Simulation summary

HfZrS₄ [P2/m], sheet, 2-layer slab
functional: LDA
valence band maximum below the vacuum level: 6.5 eV

PbSnO₂ [P4/nmm], sheet, 1L
functional: PBE+D3(BJ)
remark: doubtful
EA: 1.8 eV

β-gallium oxide (001) surface [C2/m], 11.3 Å thick film
functional: PBEsol
valence band maximum below the vacuum level: 6.8 eV

MgNi₄S₈ [R3̄m], point defect V_Ni⁰ (site 2 of 2), 26-atom supercell, elemental reference states
functional: LDA
remark: doubtful: it includes the strain energy of another functional's geometry
E_form: 2.2 eV

KBe2BO3F2 [R32]
functional: r2SCAN+D3(BJ)
computed largest energy gap near the Fermi level: 6.859 eV
computed energy of the lowest unoccupied state relative to the highest occupied state: 6.859 eV
observed: optical gap = 8.43 eV (UV absorption edge)

carobbiite (potassium fluoride), (001)-oriented surface, 10.8 Å thick film
functional: TPSS
remark: doubtful: it includes the strain energy of another functional's geometry
surface energy γ: 0.2 J/m²

Ga₂AsSb [P3m1]
functional: LDA
volume per atom: 25 A^3/atom

chalcopyrite copper gallium diselenide (110) surface [I4̄2d], 4.0 Å thick film
functional: HSE06
computed minimum vertical band gap: 2.848 eV
observed: bulk CuGaSe2 (chalcopyrite, I-42d): band gap = 1.68 eV (300 K)

Ti₉Se₂ (010) surface [Pbam], 7.7 Å thick film
functional: SevenNet-0 (machine-learned potential)
surface energy γ: 1.2 J/m²

YH2F [P6/mmm]
functional: r²SCAN
volume per atom: 14 A^3/atom

AlGaAs₂ [P3m1]
functional: LDA
volume per atom: 22 A^3/atom

MgHg₂ [I4/mmm]
functional: SevenNet-0 (machine-learned potential)
remark: doubtful: it relaxed to a cell whose proportions differ from the given one's by over 8%
formation energy: -0.1 eV/atom
observed: formation enthalpy = -60.5 kJ/mol (298 K, Knudsen effusion mass spectrometry)

Cd2ZnS2Se [Imm2], (100) surface, 6.1 Å film
functional: PBEsol+D3(BJ)
remark: doubtful: it includes the strain energy of another functional's geometry
surface energy γ: 0.7 J/m²

TlSbO₂ [P4mm], point defect Zn_Tl, (001) biaxial strain ε_∥ = -2.25% (ordered-cell indexing), 12.5% Zn
functional: optB88-vdW
total spin moment m_s of the cell: 1 Bohr magnetons
maximum local spin moment: 0.314 Bohr magnetons

CdHg₂Zn₂Te₅ [Imm2], point defect V_Te⁰ (next to 4 Zn), periodic cell with 30 atoms
functional: HSE06@PBE
computed largest energy gap near the Fermi level: 1.267 eV
computed energy of the lowest unoccupied state relative to the highest occupied state: 1.267 eV

Au₂CdInSn [P6̄m2]
functional: SevenNet-l3i5 (machine-learned potential)
elastic stiffness c44: 8.70 GPa